Calculated properties

crystal; symmetry; system; method; computed band gap [eV]; expt.
AgGaTe2; I-42d; -; HSE06@PBE; 1.11; band gap = 1.15 eV
B2 RuTi; -; (110) surface, t_film = 8.7 Å; revPBE; 0.00; bulk RuTi (B2, Pm-3m): band gap = 0 eV (a metal, no gap)
Nb4SiTe4; Pbam; sheet, 2 layers; optB88-vdW; 0.00; -
ordered Zr0.5Ti0.5N; P-6m2; (11-20) surface, t_film = 6.2 Å; PBEsol; 0.00; -